Compound; Space group; System; expt.; Functional; Remark; Volume [Å³ per atom]
Cu6Rh; No. 166; -; -; MACE-MPA-0 (machine-learned potential); -; 12.4
Sc4SeTe2; No. 166; (11-20) biaxial strain, ε = +0.5%; -; GGA-PBEsol; -; 23.7
Cl6InNa3; No. 148; -; -; GGA-PBEsol; -; 25.0
Ga6TeSe2S3; P3m1; -; -; HSE06+D3; -; 24.4
MgCdSe2; P3m1; -; -; GGA-PBEsol; -; 27.2
Co4Pt5Cu; P4/mmm; +1% biaxial strain in the (001) plane; -; GGA-PBEsol; -; 13.1
InIrSr; No. 62; -; -; BLYP; -; 25.7
VMo3B4; Cmc21; Cmc21 order with 40% unlike pairs; -; r2SCAN meta-GGA; -; 10.0
CGe3Pb2; No. 8; at 4 gigapascals; -; r2SCAN meta-GGA; -; 22.7
Cu2Ta; No. 71; -; -; r2SCAN meta-GGA; -; 13.7
YHfSb; P4/nmm; -; -; r2SCAN meta-GGA; -; 25.0
GeNiTi; No. 189; at 10 gigapascals; -; r2SCAN meta-GGA; -; 13.0
HgNaSe; No. 12; +2% [001] uniaxial strain; -; MACE-MPA-0 (machine-learned potential); doubtful: it relaxed to a cell whose proportions differ from the given one's by over 8%; 32.6
Pt3Ge; P63/mmc; -; -; HSE06 hybrid DFT; -; 15.1
Ba3FeO9Sn2; No. 164; at 2.5 gigapascals; -; MACE-MPA-0 (machine-learned potential); -; 14.0
AgPt6Zr; No. 65; Cmmm ordered phase; -; SevenNet-l3i5 (machine-learned potential); -; 16.4
ordered Hf0.75Zr0.25O2; No. 166; at 5 gigapascals; -; MACE-MPA-0+D3(BJ) (machine-learned potential); -; 10.7
Cl2H8HgN4; No. 12; -; -; HSE06 hybrid DFT; -; 10.9
Ge4Ni4Zr3; No. 71; -; -; PET-OMat-S (machine-learned potential); -; 15.2
manganese(II) oxide; No. 8; at 8 gigapascals; MnO (Fm-3m) at ambient pressure: volume = 10.99 Å³/atom (diffraction); PET-OMat-S (machine-learned potential); doubtful: it relaxed to a cell whose proportions differ from the given one's by over 8%; 13.4
AsGa3N5Sb3; No. 156; -; -; rev-vdW-DF2; -; 17.6
AlB4NP4; No. 160; at 5 gigapascals; -; HSE06 hybrid DFT; -; 11.5
gamma-TiAl; P4/mmm; -; -; DFT-LDA; -; 15.3
ilmenite-type zinc metastannate; No. 148; -2% [0001] uniaxial strain; -; CHGNet 0.3.0 (machine-learned potential); -; 11.8
AlMoW6; No. 166; -; -; DFT-LDA; -; 15.3
AgInSe2; P3m1; -; AgInSe2 (I-42d): volume = 27.00 Å³/atom (diffraction); WC; -; 27.6
Hg5ZnSe5Te; P3; +3% biaxial strain in the (0001) plane; -; Stillinger-Weber (force field); -; 28.9
ZrTiIr; Imma; -1% biaxial strain in the (001) plane; -; r2SCAN meta-GGA; -; 17.4
Ag2SnSTe2; P3m1; -; -; r2SCAN meta-GGA; -; 24.3
ordered GaSe0.5S0.5; No. 187; -; -; PET-OMAD-S+D3(BJ) (machine-learned potential); -; 21.6
C22H14N2; P21/c; at 4.5 GPa; C22H14N2 (P21/c) at ambient pressure: volume = 9.59 Å³/atom (293 K, diffraction); r²SCAN+D3(BJ); -; 7.7
Cd2SiTe4; I-42m; -; -; r2SCAN meta-GGA; -; 34.7